DFT results

compound & symmetry & case & theory & remark & calculated direct gap Eg,dir [eV] & experiment \\
\hline
orthorhombic Ga₃PAsSb(010) surface & No. 44 & 8.1 Å slab & HSE06 & - & 1.374 & - \\
monoclinic TiGe₂O₆(001) surface & No. 5 & 5.9 Å slab & r2SCAN+rVV10 & - & 3.283 & - \\
CuPt-ordered GaAlAs₂ & No. 160 & - & HSEsol & - & 1.403 & - \\
low cristobalite (silica) & - & (100) slab, 5.1 Å slab & HSE06 & - & 7.469 & bulk SiO2 (P42/mnm): optical gap 8.75 eV (single crystal, 290 K, optical absorption threshold) \\
rhombohedral InGaPAs(112̄0) surface & No. 160 & 6.2 Å slab & HSE06 & - & 1.259 & - \\
rhombohedral Pb₂SSe(112̄0) surface & No. 166 & 4.2 Å slab & WC & - & 1.855 & bulk PbS0.5Se0.5 (alloy, Fm-3m): band gap 0.33 eV (300 K) \\
In5P4As & R3m & - & PBE & doubtful: the gap is so narrow that the bands may be crossed or inverted & 0.105 & - \\
NaCl-type strontium telluride(110) surface & - & 4.7 Å slab & HSE06+D3(BJ) & - & 2.975 & bulk SrTe (Fm-3m): smallest direct gap 3.6 eV (optical spectroscopy) \\
monoclinic GeSi₃C₄(010) surface & No. 8 & 7.1 Å slab & PBE & - & 0.364 & - \\
Sc3AlN4 & C2/m & (010) surface, 4.6 Å film & HSE03 & - & 1.125 & - \\
trigonal Zn₂SSe(112̄0) surface & No. 156 & 5.9 Å slab & HSE06@PBE & - & 3.454 & - \\
orthorhombic Mg₂CdO₃(010) surface & No. 71 & 6.7 Å slab & rVV10 & - & 1.788 & - \\
diamond cubic silicon(110) surface & - & H-passivated thin film, t = 5.8 Å & SCAN & - & 1.762 & bulk Si (diamond, Fd-3m): smallest direct gap 3.4 eV (approximate) \\
BiSb5Se3Te6 & Cm & sheet, 1 layer & revPBE+D3(BJ) & - & 0.961 & - \\
GaAlO₃ & - & (0001)-oriented film, approximately 9 Å thick & r²SCAN & - & 4.168 & - \\
tetragonal KMgBi(100) surface & No. 129 & 4.9 Å slab & HSE06@PBE & - & 1.204 & bulk KMgBi (P4/nmm): band gap 0.02 eV (single crystal, 5.2 K, scanning tunnelling spectroscopy) \\
orthorhombic YTlBr₄ & No. 65 & - & HSE06@PBE & - & 3.932 & - \\
4H-cadmium iodide & - & nanosheet, 1 layer thick & HSE06@PBE & - & 3.552 & CdI2 (P63mc): smallest direct gap 3.8 eV (at an unstated temperature, by optical reflectivity, on a single crystal) \\
monoclinic Al₅InP₆(010) surface & No. 8 & 11.7 Å slab & PBEsol & - & 1.564 & - \\
orthorhombic TiGeO₄ & No. 31 & - & HSEsol & - & 3.252 & - \\
β-TaNO(001) surface & No. 14 & 7.7 Å slab & PBE & - & 1.958 & bulk TaNO (P21/c): smallest direct gap 2.67 eV (powder, optical) \\
trigonal Al₂NP(112̄0) surface & No. 156 & 8.7 Å slab & PBE & - & 1.109 & - \\
SnSiO4 & P21212 & - & PBE0@PBE & - & 5.176 & - \\
rhombohedral CdZnNCl(112̄0) surface & No. 160 & 6.9 Å slab & PBE+D3 & - & 1.226 & - \\
TeO3 & R-3c & (11-20) surface, 12.6 Å film & PBE & - & 0.178 & - \\
YBiTe3 & R3m & sheet, 1 layer & LDA & - & 1.138 & - \\
1T-tin disulfide & - & nanosheet, 5-layer & HSE06@PBE & - & 2.453 & bulk SnS2 (P-3m1): smallest direct gap 2.88 eV (optical measurement) \\
LiAgF2 & I-42d & (110) surface, 9.2 Å film & PBEsol & - & 1.795 & - \\
Mo2SSe3 & P21/m & - & PBE & - & 1.109 & - \\
monoclinic AuTeI(001) surface & No. 14 & 14.3 Å slab & r²SCAN & - & 1.134 & bulk AuTeI (P21/c): optical gap 0.9 eV (approximate value, spectral reflectance) \\
CdI2-type magnesium bromide & - & nanosheet, 2-layer & HSE06 & - & 5.900 & bulk MgBr2 (P-3m1): band gap 8.2 eV \\
chalcopyrite silver indium selenide(110) surface & - & 10.7 Å slab & PBE & - & 1.032 & bulk AgInSe2 (chalcopyrite, I-42d): band gap 1.24 eV (direct) \\